Computed values

2H-molybdenum ditelluride, Vac_Mo^×, 24-atom simulation cell by rev-vdW-DF2 => mean outward shift of the defect site's first shell of neighbours -0.069 Å, largest shift of a host atom 0.083 Å
Ti3AlN4 [P3m1, no. 156], (11-20)-oriented surface, 8.0 Å thick film by GGA-PBEsol => mean distance to the nearest neighbour 1.898 Å, distance between the film's outermost nuclei 6.734 Å, shortest distance between two atoms 1.805 Å
Ga2NAs, (11-20)-oriented slab, ≈7-Å-thick layer, indices in the ordered crystal's lattice basis by HSE06 hybrid DFT => calculated smallest direct gap 1.285 eV
TiPtS4 [P-3m1, no. 164] by GFN1-xTB (tight binding) (remark: doubtful: it relaxed to a cell whose proportions differ from the given one's by over 8%) => density of states within about 0.4 eV of the Fermi level 0.603 states/eV per atom
BiSb [R3m], (11-20) surface, 11.0 Å film by TPSS (remark: doubtful: the gap is so narrow that the bands may be crossed or inverted) => calculated band gap 0.04 eV
Ga2PSb [Pmn21, no. 31], (100)-oriented surface, 6.2 Å thick film by GGA-PBE => mean distance to the nearest neighbour 2.440 Å, distance between the film's outermost nuclei 4.872 Å, shortest distance between two atoms 2.329 Å
W7Mo [C2/m, no. 12], Ta_W (site 3 of 4), 1-in-21 replacement by LAK (remark: doubtful: it includes the strain energy of another functional's geometry) => substitution energy -0.49 eV
AlBNP [P3m1, no. 156], (11-20)-oriented surface, 6.3 Å thick film by PET-OMat-S (machine-learned potential) => surface energy 1.23 J/m²
Cd2InGa3O8 [R-3m] by SevenNet-l3i5 (machine-learned potential) => energy of formation -1.58 eV per atom
LiRuGa2 [Fm-3m] by GGA-PBEsol => density of states within about 0.2 eV of the Fermi level 0.436 states/eV per atom, mean Fermi velocity 6.910 10⁵ m/s
PtNiAl3 [Cm, no. 8], ε_biaxial = -0.5%, strain plane (11-20) by r2SCAN meta-GGA => density of states within about 0.4 eV of the Fermi level 0.218 states/eV per atom
In7GaN8 [P3m1, no. 156], Vac_In^× (site 1 of 7), supercell size: 48 atoms, reference: pure elements by GGA-PBEsol => defect formation energy 6.40 eV
Ga2CO [P3m1, no. 156], (11-20)-oriented surface, 6.7 Å thick film by r2SCAN meta-GGA => electron affinity 5.15 eV
NaBiSSe [Pmn21] by GGA-PBEsol => mean electron mass 0.30 electron masses
Co4SiGe3 [Cm, no. 8], (010)-oriented surface, 9.1 Å thick film by GGA-PBE => density of states within about 0.2 eV of the Fermi level 0.753 states/eV per atom
Ag3TaS2Te2 [Cmm2, no. 35] by GGA-PBE => mean electron mass 1.02 electron masses
Be2Mg2ZnO5 [Imm2] by GGA-PBEsol => mean electron mass 0.39 electron masses
NiCoPd [P3m1], (11-20) surface, 3.9 Å film by GGA-PBE => surface energy 1.85 J/m²
Ni3Sn4 [C2/m, no. 12], (110)-oriented surface, 7.8 Å thick film by GGA-PBE => work function 4.43 eV
Sn2Pb6Se5Te2S [Pm, no. 6] by GGA-PBE (remark: doubtful: it includes the strain energy of another functional's geometry) => energy of mixing from Sn2Pb6Se5Te3 and Sn2Pb6Se5S3 in the Pm structure 9.584 meV/atom
moissanite-6H (silicon carbide) by GGA-PBEsol => lattice constant a 3.079 Å, lattice constant c 15.11 Å [expt.: a = 3.082, c = 15.112 Å (6H)]
Ga2Al3P2As3 [R3m, no. 160], (11-20)-oriented surface, 7.9 Å thick film by GGA-PBEsol => ionization potential 5.35 eV
bismuth telluride chloride [P63mc, no. 186], (0001) biaxial strain ε∥ = +4.5%, ordered-cell indexing by DFT-LDA => calculated widest gap near the Fermi level 0.816 eV, calculated gap between filled and empty levels 0.816 eV [expt.: unstrained BiTeCl (polar hexagonal layered, P63mc): band gap = 0.7 eV (optical spectroscopy)]
ScGaO3 [C2/m] by DFT-LDA (remark: doubtful) => hole mass (harmonic mean over directions) 1.369 m_e
ScGe2NbO8 [I-4, no. 82], Nb_Ge^× (site 2 of 2), 24-atom simulation cell by GGA-PBEsol => calculated gap between filled and empty levels 0.000 eV
Ti4Al2CN [P-3m1, no. 164], (10-10)-oriented surface, 13.0 Å thick film by GGA-PBEsol => mean distance to the nearest neighbour 2.232 Å, distance between the film's outermost nuclei 11.81 Å, shortest distance between two atoms 2.001 Å
Co4SbAs3S4 [R3, no. 146] by PET-OMat-S+D3(BJ) (machine-learned potential) => energy of formation -0.55 eV per atom
PdAuSn8 [C222] by GGA-PBEsol (remark: without LO-TO splitting) => top optical phonon 158 cm⁻¹
GaAlNP [Pmm2], Zn substituting for Ga, 1 in 8 by GGA-PBE => lattice constant a 3.434 Å, lattice constant b 3.578 Å, lattice constant c 5.038 Å, mean distance from the doped site to its 4 nearest neighbours 2.240 Å, change in volume per atom -0.206 %
In2Al3Sb2As3 [Cm, no. 8], Si_Sb (next to 1 Al and 3 In), 1-in-6 replacement by r2SCAN meta-GGA (remark: doubtful: the moment doesn't fit the electron count, so bands are partly filled on this k-mesh) => net spin moment of the cell 0.556 μB, largest spin moment on one atom 0.061 μB
HfMoC [P3m1, no. 156], (11-20)-oriented surface, 7.8 Å thick film by GGA-PBE => work function 3.40 eV
Sn3Ge3N8 [P-6, no. 174] by r2SCAN meta-GGA => calculated band gap 1.17 eV